Simulation summary

1. TaNb2 (Fd-3m, No. 227): PET-OMat-S (machine-learned potential) isotropic shear modulus μ (Hill approximation) 35.72 GPa, VRH Young's modulus 100.4 GPa, elastic constant C11 215.6 GPa, elastic constant C12 159.5 GPa, elastic constant C44 42.02 GPa, ν_VRH 0.406
2. Ag2Cu4Ni3Sn3 (P3m1, No. 156): PET-OMat-S (machine-learned potential) isotropic shear modulus μ (Hill approximation) 21.01 GPa, VRH Young's modulus 59.44 GPa, elastic constant C11 182.6 GPa, elastic constant C12 94.52 GPa, elastic constant C13 78.63 GPa, elastic constant C33 176.4 GPa
3. LiNbIrAl (F-43m, No. 216): PBEsol isotropic shear modulus μ (Hill approximation) 99.12 GPa, VRH Young's modulus 251.3 GPa, elastic constant C11 263.6 GPa, elastic constant C12 138.9 GPa, elastic constant C44 135.3 GPa, ν_VRH 0.268
4. Ga2Al4N3As3 (Cm): PET-OMAD-S (machine-learned potential) (remark: doubtful: this method may have relaxed the cell to another structure than the given one) isotropic shear modulus μ (Hill approximation) 36.60 GPa, VRH Young's modulus 93.17 GPa
5. Hf2Zr3N5 (I4/mmm): SevenNet-0 (machine-learned potential) isotropic shear modulus μ (Hill approximation) 98.45 GPa, VRH Young's modulus 263.4 GPa, elastic constant C11 394.1 GPa, elastic constant C12 247.3 GPa, elastic constant C13 170.8 GPa, elastic constant C33 472.0 GPa
6. Pd2Ag (I4/mmm, No. 139): EAM (force field) isotropic shear modulus μ (Hill approximation) 41.00 GPa, VRH Young's modulus 112.9 GPa, elastic constant C11 236.3 GPa, elastic constant C12 101.9 GPa, elastic constant C13 133.8 GPa, elastic constant C33 173.2 GPa
7. V5Co7 (C2/m, No. 12): PET-OMat-S (machine-learned potential) isotropic shear modulus μ (Hill approximation) 73.24 GPa, VRH Young's modulus 196.4 GPa, ν_VRH 0.341, polycrystalline P-wave velocity 6.137 km/s, polycrystalline transverse sound velocity 3.017 km/s, θ_D from the mean sound velocity 447.2 K
8. YFe2CoC (P4/mmm, No. 123): SevenNet-l3i5 (machine-learned potential) (remark: doubtful: the cell is unstable against strain in DFT) isotropic shear modulus μ (Hill approximation) 67.69 GPa, VRH Young's modulus 185.1 GPa, elastic constant C11 390.3 GPa, elastic constant C12 158.6 GPa, elastic constant C13 146.6 GPa, elastic constant C33 411.6 GPa
9. Zr4AuHgC2 (P-6m2, No. 187): PET-OMAD-S (machine-learned potential) isotropic shear modulus μ (Hill approximation) 54.96 GPa, VRH Young's modulus 143.9 GPa, elastic constant C11 209.6 GPa, elastic constant C12 78.12 GPa, elastic constant C13 84.37 GPa, elastic constant C33 215.7 GPa
10. MgCd4S3Se2 (R3m): PBEsol isotropic shear modulus μ (Hill approximation) 16.65 GPa, VRH Young's modulus 45.45 GPa, elastic constant C11 83.64 GPa, elastic constant C12 44.76 GPa, elastic constant C13 39.75 GPa
11. Bi2S3 (P21/m): r2SCAN isotropic shear modulus μ (Hill approximation) 10.63 GPa, VRH Young's modulus 27.40 GPa, ν_VRH 0.288, polycrystalline P-wave velocity 2.476 km/s, polycrystalline transverse sound velocity 1.350 km/s [lab value: Bi2S3 (Pnma): Young's modulus 41.5 GPa, longitudinal speed of sound 2.864 km/s, transverse speed of sound 1.6 km/s]
12. KAgZn2F6 (P4/mmm, No. 123): PET-MAD-S 1.6 (machine-learned potential) isotropic shear modulus μ (Hill approximation) 33.14 GPa, VRH Young's modulus 88.48 GPa, elastic constant C11 145.6 GPa, elastic constant C12 63.53 GPa, elastic constant C13 57.96 GPa, elastic constant C33 152.8 GPa